compound; space group; case; theory; remark; result; measured
C₄H₄GaI₃N₂; P1̄; under 6 GPa; GLLB-SC; -; calculated smallest direct gap 3.085 eV; -
PbGe₃O₈; C2/m; uniaxial strain ε = +1.6% along [010]; LDA; -; calculated smallest direct gap 0.206 eV; -
TeAsBr; P3m1; fixed TeAsI cell; DD-r2SCANH; -; calculated smallest direct gap 1.744 eV; -
Ga₂Al₂BP₅; R3m; -; PBEsol; -; calculated smallest direct gap 0.855 eV; -
ZnLuAlSe₄; I4̄; under 2 GPa; HSEsol; -; "calculated smallest direct gap 2.781 eV; median ħω of optical transitions 5.592 eV"; -
LiCdPS4; I-4; -; HSE06; -; "calculated smallest direct gap 4.437 eV; reciprocal of the direction-averaged inverse hole effective mass 1.030 m_0"; -
Rb₂Ag₂ZrSe₄; C222; -; HSE06; -; "calculated smallest direct gap 3.020 eV; median ħω of optical transitions 6.189 eV"; -
Sn₄TiS₄Se₆; P3m1; -; HSE06+D3; -; "calculated smallest direct gap 1.148 eV; reciprocal of the direction-averaged inverse hole effective mass 0.284 m_0"; -
CdZn₅SSe₅; P3m1; uniaxial strain ε = -1.6% along [112̄0]; HSE06; -; calculated smallest direct gap 2.249 eV; -
C₄H₈N₁₀O₈; P1̄; -; LDA; -; calculated smallest direct gap 2.693 eV; -
Mg4HgPbSe4Te2; Cm; +1.5% biaxial strain in the (010) plane; r2SCAN; -; calculated smallest direct gap 1.622 eV; -
Ag₂GeS₂Te; Imm2; [001], [100] shear strain component = +3%; PBEsol; doubtful: the gap is so narrow that the bands may be crossed or inverted; calculated smallest direct gap 0.069 eV; -
LiLuS₂; R3̄m; (0001) biaxial strain, ε = -1.5%; DD-r2SCANH; -; calculated smallest direct gap 4.726 eV; -
BiO2; C2/c; -; GLLB-SC; -; calculated smallest direct gap 2.691 eV; optical gap = 2.0 eV (at an unstated temperature)
C₈H₆BrN₃O₂; P1̄; +2.4% biaxial strain parallel to (001), zero out-of-plane strain; DD-r2SCANH; -; calculated smallest direct gap 5.683 eV; -
C₄H₆N₂S₂Sn; Pmmn; under 2 GPa; HSE06+D3; -; calculated smallest direct gap 4.894 eV; -
Hf₂Zr₂Se₇Te; Pm; -; B3PW91; -; calculated smallest direct gap 0.901 eV; -
chalcopyrite AgGaS2; I-42d; -; LDA; -; calculated smallest direct gap 0.823 eV; band gap = 2.64 eV (300 K, direct, absorption)
Cu2ZnSnSe4; I-42m; +2.25% shear strain between [110] and [001]; HSE06; -; calculated smallest direct gap 0.606 eV; unstrained Cu2ZnSnSe4 (I-4): band gap = 1.0 eV
KNaSrCaI₆; R3; uniaxial strain ε = -1% along [112̄0]; HSEsol; -; calculated smallest direct gap 4.932 eV; -
LiAgAl₂Se₄; I4̄2m; -; HSE03; -; calculated smallest direct gap 2.392 eV; -
CTe₂; P4₂/mnm; -; TASK; -; calculated smallest direct gap 2.354 eV; -
Ba₂ZrO₂Se₂; I4/mmm; -; mBJ; -; calculated smallest direct gap 2.261 eV; -
Ba₃As₂S₈; P3̄m1; (0001) biaxial strain, ε = +1.5%; HSE06; -; "calculated smallest direct gap 2.398 eV; reciprocal of the direction-averaged inverse hole effective mass 0.842 m_0; median ħω of optical transitions 7.346 eV"; -